First-principles data

TPSS predicts that Ge5Se2Te3 (R-3m) (at 0.5 GPa) has an average volume per atom of 24.9 Å^3/atom. PBE predicts that Sr3CaSe4 (Cmmm) has a harmonic mean of the directional hole effective masses of 0.427 m_0, a Hill-averaged shear modulus G_H of 28.02 GPa and a Young's modulus E in the Hill approximation of 69.04 GPa. PBEsol predicts that Ti2MoPt (Fm-3m) has an a-axis lattice constant of 6.213 Å, a density of 10.71 g cm⁻³ and a mean nearest-neighbour distance of 2.690 Å. PBEsol gives NbTaNa2O6 (No. 225) an average volume per atom of 12.3 Å^3/atom. PBEsol gives NaInO (No. 123) (remark: doubtful) a mean Fermi speed of 6.033 10⁵ m/s. Stillinger-Weber (force field) gives Hg6SSe5 (No. 146) an average volume per atom of 27.6 Å^3/atom. HSE06 gives ceria (CeO2) (Fm-3m) (+4.5% uniaxial strain along [111]) a calculated E_g^dir of 3.557 eV. In the lab, unstrained CeO2 (fluorite, Fm-3m) shows a smallest direct gap of 3.37 eV (powder, diffuse reflectance). PET-MAD-S 1.6 (machine-learned potential) gives AgHf2 (No. 139) a lowest zone-center optical phonon frequency (negative if imaginary) of 113.1 1/cm. GLLB-SC predicts that elpasolite Cs2LiYCl6 (Fm-3m) (remark: doubtful) has a harmonic mean of the directional hole effective masses of 2.068 m_0. PBE predicts that t-Bi2Pt has an average volume per atom of 27.5 Å^3/atom. When Bi2Pt (Pa-3) is measured, the volume is 25.08 Å³/atom (diffraction). PET-OMat-S (machine-learned potential) predicts that NiCrF4 (No. 65) (remark: not the ground state) has an average volume per atom of 12.4 Å^3/atom. SevenNet-0 (machine-learned potential) predicts that Zn3MgO4 (No. 8) (under uniaxial strain of +3% in the [001] direction, other dimensions fixed) has an E_strained − E_unstrained of 6.350 meV/atom and a uniaxial stress (tension positive) of 5.440 GPa. rev-vdW-DF2 gives SnGeO4 (Cmmm) (remark: without LO-TO splitting) a highest-frequency Γ mode without LO–TO splitting of 731 1/cm. r2SCAN gives NbVCN (No. 156) an electronic density of states near the Fermi level (within about 0.2 eV) of 0.623 states/eV per atom and a mean Fermi speed of 2.902 10⁵ m/s. r2SCAN+D3(BJ) gives AlAuO2 (No. 123) a ΔE_f of -1.22 eV/atom. WC gives a sheet of NbSe2 (+2% uniaxial strain along a shortest lattice vector) a work function Φ of 5.65 eV. GW (G0W0@PBE) predicts that 1T-HfS2 has a calculated bandgap energy of 1.88 eV. In the lab, it shows a band gap of 1.96 eV (1T octahedral layered). PBE+D3(BJ) gives ZrTiS2Se2 (No. 156) a density of 4.708 g cm⁻³, a mean nearest-neighbour distance of 2.528 Å, an a-axis lattice constant of 3.562 Å, a c-axis length of 11.59 Å and a Ti-site bond length averaged over the 6 nearest neighbours of 2.508 Å. PBE gives wurtzite SiGe a Hill-averaged shear modulus G_H of 55.04 GPa, a Young's modulus E in the Hill approximation of 132.6 GPa and a relative energy vs. the Imm2 polymorph of 24.34 meV/atom. PBEsol gives zinc-blende ZnS (biaxial ε_∥ = -1.5%, (110) plane) a density of 4.284 g cm⁻³, a mean nearest-neighbour distance of 2.302 Å, a distance from sulfur to the closest atom in its first coordination shell of 2.302 Å, a longest S bond length in the first coordination shell of 2.312 Å and a perpendicular strain ε_⊥ along the (110) normal of 1.192 %. Measurements on unstrained ZnS (cubic (-43m), F-43m) find a density of 4.087 g/cm³ (single crystal). MACE-MPA-0 (machine-learned potential) predicts that Pt3Co3Fe2 (No. 47) has a K_0 of 210 GPa. PBE gives Sn2Pd3Ni3 (No. 6) an average volume per atom of 14.8 Å^3/atom. HSE06@PBE predicts that tetragonal ZrO2 (biaxial ε_∥ = +1.2%, (001) plane) has a calculated E_g^dir of 5.965 eV. Measurements on ZrO2 (tetragonal, P42/nmc) find a smallest direct gap of 5.87 eV (film, nanostructure, 5 nm layers in Al2O3 nanolaminate, Al2O3 absorption subtracted, optical transmission and reflection). PET-OMAD-S (machine-learned potential) gives SnO2 (No. 152) an average volume per atom of 16.5 Å^3/atom. Experimentally, SnO2 (P42/mnm) has a volume of 11.97 Å³/atom (diffraction).